First-principles data

ScInN2 in C2/m, (010) surface, 8.1 Å film by DFT-r2SCAN → calculated E_gap 0.18 eV
4Hc-TaSe2 by DFT (LDA) → calculated E_gap 0.00 eV [observed: TaSe2 (P63/mmc): band gap = 0 eV (a metal, no gap)]
Hf4Sn2SiGeO16 in Pmmm by PBE0@PBE → calculated E_gap 4.41 eV
Pb2O3(010) slab in P21/c, 5.8 Å film by DFT (LDA) → calculated E_gap 1.20 eV
Mg6SbP2As in C2/m by DFT-PBEsol → calculated E_gap 0.00 eV
Sc2InGaO6 in R3 by DFT-PBE → calculated E_gap 3.36 eV
HfSnO4(010) slab in P21/c, 4.8 Å film by DFT-r2SCAN → calculated E_gap 2.94 eV
GeHfO4 in P63mc by revPBE → calculated E_gap 4.64 eV
Ag3Sb(100) slab in Pmmn, 4.8 Å film by DFT-PBEsol → calculated E_gap 0.00 eV [observed: bulk Ag3Sb (phase not stated): band gap = 0 eV (metallic, no gap)]
Mn2InB2 in Cmmm, (100) surface, 7.2 Å film by DFT-PBE (remark: doubtful) → calculated E_gap 0.00 eV
ZnSiN2(11-20) slab in R3m, 6.1 Å film by HSE06@PBE → calculated E_gap 2.72 eV
InGaAl2P4(010) slab in Cm, 5.9 Å film by DFT-PBEsol → calculated E_gap 0.48 eV
NaCl-type HfC(110) slab, 9.9 Å film by WC → calculated E_gap 0.00 eV
WSSe in R3m, ultrathin sheet, 3 layers by HSE06@PBE → calculated E_gap 0.99 eV [observed: WSSe (R3m): optical gap = 1.77 eV (film, 1 layer, 295 K, micro-photoluminescence peak)]
Li2FeNiO4(100) slab in I-4m2, 5.9 Å film by DFT (LDA) → calculated E_gap 0.00 eV
AuBe in P213 by DFT-r2SCAN → calculated E_gap 0.00 eV [observed: band gap = 0 eV (a metal, no gap)]